Simulation summary

compound & space group & system & functional & remark & highest phonon wavenumber at q = 0 (without LO–TO splitting) [1/cm] & experiment \\
\hline
rock-salt lanthanum monoarsenide & No. 225 & biaxially strained by -3% in the (001) plane & MACE-MPA-0 (machine-learned potential) & without LO-TO splitting & 157 & - \\
zirconium(III) nitride (ZrN) & No. 225 & at the lattice parameters of NbN & DFT-PBE & without LO-TO splitting & 592 & - \\
InSc₂BN₄ & No. 8 & biaxially strained by +0.75% in the (010) plane & DFT-PBEsol & without LO-TO splitting & 1000 & - \\
pyrochlore Lu₂Zr₂O₇ & No. 227 & - & DFT-PBEsol & without LO-TO splitting & 780 & - \\
CaSrHf₂O₆ & No. 38 & - & MACE-MPA-0 (machine-learned potential) & without LO-TO splitting & 804 & - \\
Ni₃Ag & No. 225 & - & DFT-PBE & without LO-TO splitting & 227 & - \\
Zr6CN5 & P2/m & - & PET-OMat-S (machine-learned potential) & without LO-TO splitting & 578 & - \\
Y2CdSe4 & P3m1 & - & SevenNet-0 (machine-learned potential) & without LO-TO splitting & 271 & - \\
GaScO₃ & No. 167 & at the lattice parameters of InScO₃ & DFT-PBE & without LO-TO splitting & 575 & - \\
CuAu-type NaBi & - & - & DFT-PBEsol & without LO-TO splitting & 162 & - \\
LuYSc2O6 & P4/mmm & - & SevenNet-0 (machine-learned potential) & without LO-TO splitting & 804 & - \\
wurtzite AlSb & P63mc & +1% biaxial strain in the (11-20) plane & DFT-PBEsol & without LO-TO splitting & 313 & unstrained AlSb (F-43m): highest zone-centre phonon 319 cm⁻¹ (infrared reststrahlen reflectivity) \\
CoCl2 & - & sheet & PW91 & without LO-TO splitting & 252 & - \\
CdI2-type hafnium(IV) selenide & - & - & DFT (LDA) & without LO-TO splitting & 219 & - \\
RbCeOSe & Pmm2 & - & MACE-MPA-0 (machine-learned potential) & without LO-TO splitting & 272 & - \\
rock-salt LaTe & Fm-3m & - & DFT (LDA) & without LO-TO splitting & 158 & - \\